DFT (PBEsol) predicts that B2 WMo (Pm-3m) (started as P4/mmm) has a calculated E_g of 0.00 eV. DFT (PBE) gives Au4Cu3PdSn4 (C2/m) (-1.6% uniaxial deformation along [010]) a longest Cu bond length in the first coordination shell of 2.963 Å and a strain averaged over the two transverse directions of 0.701 %. DFT (r2SCAN) gives O5TaW (Amm2) a D(E) averaged from about 0.2 eV below to about 0.2 eV above E_F of 0.408 states/eV per atom. DFT (PBEsol) gives SnGeTe2 (P4/mmm) a mass density of 6.496 g/cc and a mean nearest-neighbour distance of 3.055 Å. PBE+rVV10L predicts that TiV3O6 (R3) has a total magnetic moment per atom of 0.12 μ_B/atom. vdW-DF-C09 gives Mo2Se3Te (P3m1) a calculated E_g of 0.59 eV. Experiment gives Mo2Se3Te (alloy, P63/mmc) an optical gap of 1.42 eV (1 layer, photoluminescence peak). DFT (r2SCAN) gives CoHfF6 (Fm-3m) a mass density of 4.512 g/cc, a mean nearest-neighbour distance of 2.001 Å and a lattice constant a of 8.028 Å. DFT (PBE) gives Zr8O13 (R-3) a mass density of 5.055 g/cc, a mean nearest-neighbour distance of 2.107 Å, a lattice constant a of 8.405 Å, a lattice constant c of 15.10 Å and a Zr-site bond distance averaged over the first neighbor shell of 2.172 Å. DFT (PBE) gives InAlSb2 (P-4m2) an average electron effective mass of 0.05 m_0. PBE+D4 gives As2SeTe2 (R-3m) a bulk modulus B_0 of 44 GPa. DFT (r2SCAN) gives TaZr2N3 (I4/mmm) (+3% uniaxial strain along [100]) a volume of 11.7 Å³ per atom. SCAN gives ordered Sn0.5Ge0.25Si0.25Se2 (Cmm2) a calculated E_g of 0.00 eV. PBE0 gives Cd2Hg3S3Te3Zn (Cm) (+1% (001) biaxial strain) a calculated smallest direct gap of 0.831 eV. rev-vdW-DF2 gives ordered W0.5Mo0.5SSe (P-6m2) (-3.6% (0001) biaxial strain) a lowest optical phonon frequency at Γ (imaginary shown as negative) of 26.33 cm^-1. DFT (LDA) predicts that HLiO (P4/nmm) (+2% (001) biaxial strain) has a volume of 8.1 Å³ per atom. As measured, unstrained HLiO (P4/nmm) has a volume of 9.08 Å³/atom (diffraction). PET-MAD-S 1.6 (machine-learned potential) gives Au3CsO2 (P-3m1) (-1.5% (10-10) biaxial strain) (remark: doubtful: it relaxed to a cell whose proportions differ from the given one's by over 8%) an elastic strain energy of -0.096 meV per atom and a ⟨σ_∥⟩ (tension positive) of -0.134 GPa. PBE+D3 gives Si2CO6 (C2) (+2.4% uniaxial strain along [010], other dimensions held) an average electron effective mass of 0.55 m_0. DFT (PBE) predicts that KScHf2O6 (Amm2) has a harmonic average of the effective mass of holes over crystal directions of 1.765 m_0. HSE06@PBE gives AsI3 (R-3) a calculated E_g of 2.85 eV. In the lab, AsI3 (R-3) shows a band gap of 2.31 eV (90 K, indirect, optical absorption). PET-OMat-S (machine-learned potential) gives ordered In0.5Ga0.25Al0.25As (Cm) a volume of 26.5 Å³ per atom. AM05 gives ZnSiO3 (Ibam) (started as C2/c) a calculated E_g of 3.60 eV. DFT (PBEsol) gives ordered InAs0.5P0.5 (P-4m2) (+2.4% (001) biaxial strain, out-of-plane dimension fixed) a mean nearest-neighbour distance of 2.618 Å, a shortest In–neighbor distance in the first coordination shell of 2.604 Å and a longest In bond length in the first coordination shell of 2.660 Å. PET-OMAD-S (machine-learned potential) gives AlNbO4 (P-4m2) a volume of 9.8 Å³ per atom. Stillinger-Weber (force field) predicts that ordered Hg0.5Zn0.5Te (P3m1) (+1.5% (0001) biaxial strain, out-of-plane dimension fixed) has an elastic strain energy of 4.945 meV per atom and a ⟨σ_∥⟩ (tension positive) of 1.676 GPa.